Calculated properties

crystal	space group	system	theory	V/N [Å³ per atom]	measured
ordered Hf0.5Zr0.5Si2C3	No. 8	-1% (001) biaxial strain	PBEsol	11.9	-
LaRuSbO6	P312	-	PBE0	13.8	-
Fr2KI3	No. 164	ordered P-3m1 structure with 33% unlike-atom pairs	PET-MAD-S 1.6+D3(BJ) (machine-learned potential)	54.1	-
LiAcFeH6	No. 156	uniaxial strain ε = -1.5% along [0001]	r²SCAN	9.8	-
Sc2S2Te	No. 71	-	LDA	23.3	-
GaSbSe	No. 8	under an applied pressure of 2 GPa	r²SCAN+rVV10	27.4	-
Ru5NiSi6	C2/m	-	PBEsol	12.2	-
Cd2SSe	Fddd	-	HSE06	21.7	-
In4Ga3P3As4	No. 160	under an applied pressure of 3 GPa	PET-OMat-S (machine-learned potential)	24.6	-
ordered Ta0.5Nb0.5N	No. 164	-	PBEsol	10.6	-
LaRu2Si	No. 63	under an applied pressure of 4 GPa	r²SCAN	18.5	-
K2PdS2	Pbam	-	PBEsol	23.9	-
orthorhombic PbO	-	under an applied pressure of 1 GPa	rev-vdW-DF2	18.9	PbO (Pbcm) at ambient pressure: volume = 19.22 Å³/atom (diffraction)
epsilon-InSe	-	uniaxial strain ε = +1.2% along [11-20]	MACE-MPA-0+D3(BJ) (machine-learned potential)	30.3	-
hcp Ni	-	-3% (10-10) biaxial strain	r²SCAN	10.2	unstrained Ni (Fm-3m): volume = 10.94 Å³/atom (diffraction)
NbPd5Si	No. 123	-	PBEsol	15.0	-